Calculated properties

## triclinic Mn$_{2}$VTiS$_{8}$ (No. 2)
PET-OMat-S (machine-learned potential) results
remark: doubtful: it includes the strain energy of another functional's geometry
energy of mixing from TiMnS4 and VMnS4 in the C2/m structure: 3.413 meV/atom

## (10$\bar{1}$0)-oriented rhombohedral SnLiS$_{2}$ surface (No. 166), 4.3 Å slab
TASK results
remark: doubtful: a label or description may not fit the structure that was computed
electron affinity: 4.15 eV

## tetragonal Ag$_{5}$MgCa (No. 119)
PET-OMat-S (machine-learned potential) results
remark: without LO-TO splitting
top optical phonon: 265 cm-1

## tetragonal BiMg$_{7}$Te$_{8}$ (No. 115), dopants far apart
DFT (PBEsol) results
remark: doubtful: the moment doesn't fit the electron count, so bands are partly filled on this k-mesh
net spin moment of the cell: 1.75 μB
largest spin moment on one atom: 0.282 μB

## monoclinic BiLa$_{4}$As$_{2}$Se (No. 10), neutral vacant As site (site 1 of 2), 32-site supercell, all Δμ = 0 relative to the elemental phases
PET-MAD-S 1.6 (machine-learned potential) results
defect formation energy: 4.34 eV

## MgLaCu (P-62m)
r2SCAN meta-GGA results
lattice constant a: 7.838 Å
lattice constant c: 4.036 Å
expt.: a = 7.732, c = 4.179 Å

## trigonal W$_{3}$NbS$_{5}$Se$_{3}$ (No. 156), neutral vacant S site (site 2 of 5), 36-atom supercell
GAM results
density of states within about 0.4 eV of the Fermi level: 0.245 states/eV per atom

## trigonal HgCdTe$_{2}$ (No. 156), Al dopant on a Cd site (site 3 of 3), on 1 of 9 sublattice sites
HSE06 hybrid DFT results
calculated widest gap near the Fermi level: 0.401 eV
calculated gap between filled and empty levels: 0.000 eV